First-principles data

Task: estimate the DFT-HSE06 result for RbCuC2 (No. 131).
Answer: lattice parameter a 4.943 Å, calculated density 2.765 g/cc and mean nearest-neighbour distance 1.913 Å
In the lab, it shows a = 4.926, c = 8.285 Å (diffraction).

Task: estimate the TASK result for LaSH (No. 187).
Answer: computed electronic band gap 3.14 eV

Q: What does vdW-DF-cx give for CsLi3Ta4O12 (No. 204)?
A: The orientationally averaged effective hole mass (harmonic average) is 0.925 m₀.

Task: estimate the PBE0 result for Pb4GeSe3Te2 (No. 166) (using the Pb4SnSe3Te2 cell parameters).
Answer: computed electronic band gap 1.35 eV

Task: estimate the DFT-r2SCAN result for CdCuTiSe4 (No. 82).
Answer: lattice parameter a 5.625 Å, c 11.55 Å, calculated density 4.904 g/cc and mean nearest-neighbour distance 2.436 Å

Task: estimate the rev-vdW-DF2 result for Pd2Al3 (No. 194).
Answer: ΔH_f -0.59 eV per atom

Q: What does vdW-DF3-opt1 give for Cu4Cd3SnBi4 (No. 215)?
A: The ΔH_f is 0.09 eV per atom.

Task: estimate the DFT-PBEsol result for Ti3Nb3CN5 (No. 156) (using the Ti3Cr3CN5 cell parameters).
Answer: N(E) within ~0.4 eV of E_F 0.376 states/eV per atom

Task: estimate the DFT-PBEsol result for CaPdAgSn2 (No. 5).
Answer: ΔH_f -0.50 eV per atom

Task: estimate the AM05 result for Cd2SnS3 (No. 71).
Answer: N(E) within ~0.4 eV of E_F 0.118 states/eV per atom

Q: What does DFT-HSE06 give for HgPb3Se2Te2 (No. 160)?
A: The volume is 30.8 Å³/atom.

Task: estimate the DFT-PBEsol result for CoPt2Cu2Al (No. 42) (3 GPa).
Answer: lattice parameter a 4.656 Å, cell length b 7.703 Å, c 8.788 Å, calculated density 12.71 g/cc, mean nearest-neighbour distance 2.396 Å and shortest Pt–neighbor distance in the first coordination shell 2.545 Å